Task: estimate the PBE+D3(BJ) result for BrCa2ClH2 (P4mm) (-3% biaxial strain parallel to (001)).
Answer: low-frequency dielectric constant 8

Q: What does PBEsol give for perovskite potassium magnesium trifluoride (Pm-3m)?
A: The low-frequency dielectric constant is 7.
When KMgF3 (Pm-3m) is measured, the static permittivity is 5.39 (single crystal, infrared reflectivity at room temperature).

Q: What does PBEsol give for AsMgNa (P4/nmm) (-0.75% biaxial strain parallel to (001)) (remark: doubtful)?
A: The low-frequency dielectric constant is 17.

Q: What does PBEsol give for C2HfSi (P6_3mc) (remark: doubtful)?
A: The low-frequency dielectric constant is 19.

Q: What does PBE give for cubic perovskite CsF3Hg (Pm-3m)?
A: The low-frequency dielectric constant is 15.

Task: estimate the PBEsol result for GeO4Zr (Cmmm).
Answer: low-frequency dielectric constant 24

Task: estimate the PBEsol result for willemite-II trisilicon tetranitride (external pressure of 12 GPa).
Answer: low-frequency dielectric constant 10
Measurements on Si3N4 (phase not stated) at ambient pressure find a static permittivity of 7.5 (300 K).

Task: estimate the PBEsol result for anatase titania.
Answer: low-frequency dielectric constant 49
Experimentally, it has a static permittivity of 31 (anatase, 298 K, at 1 MHz).

Task: estimate the PBE+D3(BJ) result for 3R-molybdenum(IV) sulfide (-0.5% biaxial strain parallel to (0001)).
Answer: low-frequency dielectric constant 13
Measurements on unstrained MoS2 (2H, P63/mmc) find a static permittivity of 6.28 (single crystal, along c, 298 K, derived from single-oscillator fit, infrared reflectance).

Q: What does PBEsol give for CdMg3S3Se3Zn2 (P31m) (ε_[0001] = -1.2%, uniaxial)?
A: The low-frequency dielectric constant is 9.

Q: What does LDA give for gallium(III) phosphide (GaP) (R-3m) (external pressure of 4 GPa) (remark: doubtful)?
A: The low-frequency dielectric constant is 13.
As measured, GaP (zincblende, F-43m) at ambient pressure has a static permittivity of 11.1 (298 K).

Task: estimate the PBE result for w-boron monoarsenide (+2% biaxial strain parallel to (0001)).
Answer: low-frequency dielectric constant 10

Q: What does PBEsol give for GaAl2Sb3 (Imm2) (+2.25% uniaxial strain along [010], other dimensions held) (remark: doubtful)?
A: The low-frequency dielectric constant is 16.

Task: estimate the PBEsol result for lithium hexafluoroarsenate(V) (LiAsF6) (R-3) (ε_[11-20] = -3%, uniaxial).
Answer: low-frequency dielectric constant 6

Q: What does r²SCAN give for layered hexagonal scandium mononitride?
A: The low-frequency dielectric constant is 26.
Experiment gives ScN (Fm-3m) a static permittivity of 29.5 (film, spectroscopic ellipsometry).

Task: estimate the PBE+D3(BJ) result for ordered W0.5Mo0.5S2 (P-6m2) (-3% biaxial strain parallel to (0001)).
Answer: low-frequency dielectric constant 12

Q: What does PBEsol give for ordered Sn0.25Ge0.25Si0.5O2 (Immm)?
A: The low-frequency dielectric constant is 14.

Task: estimate the LDA result for Ga2AlAs3 (P3m1) (remark: doubtful).
Answer: low-frequency dielectric constant 15

Q: What does PBE give for hafnium germanate (HfGeO4) (Cmmm) (constrained to the TiGeO4 lattice)?
A: The low-frequency dielectric constant is 17.

Q: What does r²SCAN give for niobia (Nb2O5) (Pbam) (+1% uniaxial deformation along [010], cell otherwise fixed)?
A: The low-frequency dielectric constant is 20.
In experiments on unstrained Nb2O5 (amorphous), the static permittivity is 41.4 (ac value).

Q: What does PBEsol give for Cd2MgSeTe2 (P3m1) (remark: doubtful)?
A: The low-frequency dielectric constant is 10.

Q: What does PBEsol give for B3NP2 (Imm2) (+2% biaxial strain in the (100) plane) (remark: doubtful)?
A: The low-frequency dielectric constant is 10.

Q: What does PBE give for tungsten dinitride (WN2) (P6_3/mmc)?
A: The low-frequency dielectric constant is 14.

Q: What does PBE give for Cd2PbSSe2 (I-4m2) (remark: doubtful)?
A: The low-frequency dielectric constant is 13.

Task: estimate the PBE result for TiSnO4 (Pnc2).
Answer: low-frequency dielectric constant 23

Task: estimate the PBE result for indium(III) fluoride (InF3) (R-3c).
Answer: low-frequency dielectric constant 6

Q: What does PBEsol give for low cristobalite (silicon dioxide) (+0.75% biaxial strain parallel to (001))?
A: The low-frequency dielectric constant is 4.
Experimentally, unstrained SiO2 (cristobalite, P41212) has a static permittivity of 3.81 (ceramic, microwave frequency).

Task: estimate the PBE result for GeO4Ti (Cmmm) (remark: doubtful).
Answer: low-frequency dielectric constant 152

Task: estimate the r²SCAN result for calcium difluoride (CaF2) (Fm-3m) (-0.5% biaxial strain parallel to (111)).
Answer: low-frequency dielectric constant 7
Experimentally, unstrained CaF2 (fluorite, Fm-3m) has a static permittivity of 6.81 (at 1 MHz).

Task: estimate the PBEsol result for FPSrZn (P4/nmm) (remark: doubtful).
Answer: low-frequency dielectric constant 17

Q: What does PBEsol give for ordered ScIn0.5Ga0.5O3 (R3) (ε_[1-100] = -1.5%, uniaxial)?
A: The low-frequency dielectric constant is 17.

Task: estimate the PBEsol result for potassium bromide (KBr) (Fm-3m) (constrained to the KCl lattice).
Answer: low-frequency dielectric constant 4
Measurements on unstrained KBr (B1, Fm-3m) find a static permittivity of 4.9 (100 Hz to 10 GHz).